NaBa2OsO6 (Fm-3m): theory against experiment

Net moment. Measurements give 0.02 μB (saturation moment per atom, magnetization). Calculations give 0 μB/atom with PBEsol, 0.06 μB/atom with PBE, 0.1 μB/atom with r²SCAN+rVV10, 0 μB/atom with HSE06 and 0.1 μB/atom with r²SCAN.

Curie temperature. Measurements give 7 K (double perovskite) and 6.8 K (double perovskite). Calculations give 138 K with r²SCAN.

Volume. Experiment gives 14.23 Å³/atom (diffraction). Calculations give 14.63 Å³/atom with PBE, 13.96 Å³/atom with r²SCAN+rVV10, 14.18 Å³/atom with r²SCAN, 14.84 Å³/atom with SevenNet-0 (machine-learned potential) and 14.23 Å³/atom with HSE06.

Curie-Weiss temperature. In the lab it is -10 K (double perovskite). Calculations give 216 K with r²SCAN.

Lattice constant a. In the lab it is 8.256 Å (10 K, time-of-flight neutron powder diffraction), 8.281 Å (time-of-flight neutron powder diffraction), 8.261 Å (90 K, time-of-flight neutron powder diffraction) and 8.287 Å. Calculations give 8.357 Å with PBE.